Simulation summary

Sr₃Sc₂O₆ (strontium scandium oxide) (space group I4/mmm) / r2SCAN+rVV10 (remark: or more) / electron effective mass in the heaviest direction 50 mₑ / highest hole effective mass in any crystal direction 50 mₑ
Bi₂OS₂ (space group C2/m) / DFT-HSE06 / calculated smallest direct gap 2.16 eV; vs lab value: Bi2OS2 (tetragonal layered, CeOBiS2 type, P4/nmm): band gap 0.99 eV (powder, diffuse reflectance)
K₃GeTe₃ (space group C2/c) / DD-RSH-CAM with spin-orbit coupling / calculated band gap Eg 2.51 eV
Mn2CrO4 (space group C2/c) / DFT-HSE06 / calculated band gap Eg 2.80 eV
Ta₃SeI₃Br₄ (space group P3m1) / rev-vdW-DF2 / cell volume per atom 28.0 Å3/atom
BaLa₈CoSi₆O₂₆ (space group P3), Bᵢ / r2SCAN+U / relaxation volume Ω_rel of an interstitial boron atom 36.4 Å3 / change in the cell's net magnetic moment due to a single boron interstitial -1 μ_B
Lu₃Ga₅O₁₂ garnet / DFT-HSE06 / calculated smallest direct gap 5.21 eV / bandgap calculated with spin–orbit coupling (SOC) 5.19 eV; vs lab value: optical gap 5.53 eV (295 K, absorption onset)
fergusonite lutetium niobate / DFT-r2SCAN / volumetric mass density 7.75 g/cc / energy relative to competing phases -105 meV/atom / cohesive energy (E_coh) 7.11 eV atom⁻¹
ammonium hexachloroplatinate(IV) ((NH₄)₂PtCl₆) (space group Fm3̄m), (111) face / r2SCAN+rVV10 / surface energy γ 0.18 J/m^2
LaNiO3 (space group Pnma) / DFT-r2SCAN / calculated band gap Eg 0.00 eV; vs lab value: LaNiO3 (R-3c): band gap 0 eV (a metal, no gap)
rock-salt scandium monosulfide (space group Fm3̄m) / DFT-r2SCAN / volumetric mass density 3.62 g/cc / energy relative to competing phases 15 meV/atom / cohesive energy (E_coh) 5.58 eV atom⁻¹ / electronic DOS g(EF) 0.51 per eV per atom; vs lab value: density 3.59 g/cm³ (pycnometry)
NaCaLuF6 (space group Imm2), (110) surface / DFT-r2SCAN / ionisation energy 8.30 eV
AgMnF₅ (silver manganese fluoride) (space group C2/c) / DFT-r2SCAN / bulk elastic modulus 32 GPa
ilmenite sodium bismuthate(V) (space group R3̄) / an optimally tuned hybrid with spin-orbit coupling / calculated band gap Eg 3.21 eV; vs lab value: band gap 2.6 eV
Sc4SiS3 (space group I4/mmm) / DFT-r2SCAN / bulk elastic modulus 97 GPa
calcium magnesium silicide (CaMgSi) (space group Pnma), (001) face / r2SCAN+rVV10 / surface energy γ 1.05 J/m^2
Zn4V2O9 (space group P21) / DFT-HSE06 / formation energy -1.96 eV atom⁻¹
Sn₄(C₂O₄)(PO₄)₂ (space group P2₁/c) / DFT-r2SCAN / calculated band gap Eg 2.43 eV
Mg5Pd3 (space group I4/mcm), (101) surface / r2SCAN+rVV10 / workfunction 3.66 eV
NbBS (space group R3̄m) / r2SCAN+rVV10 / shear modulus μ 53 GPa / Young's modulus 130 GPa
KC₄ON₃H₂ (space group P2₁/c) / r2SCAN+rVV10 / bulk elastic modulus 21 GPa
Rb2SiAs2 (space group Ibam) / a learned potential, on slabs that it relaxed and DFT didn't / mean surface energy γ of the equilibrium morphology (slabs relaxed by ML force field, not by DFT) 0.31 J/m^2 / relative area of the predominant {hkl} family on the equilibrium crystal shape (ECS), from MLIP-optimized slabs without DFT reoptimization 39 % / equilibrium crystal shape (ECS) flatness (slabs relaxed by ML potential, not DFT) 1.1 / Wulff shape elongation (MLIP-relaxed slabs, no DFT relaxation) 1.839 / Wulff shape sphericity (MLIP-relaxed slabs, no DFT relaxation) 0.87
MnRhBi₃ intermetallic (space group Cmmm) / DFT-r2SCAN / magnetic moment 0.00 Bohr magnetons per atom
CrBe₈Si₇As₁₂P₄ (space group P1) / DFT-r2SCAN / cell volume per atom 18.4 Å3/atom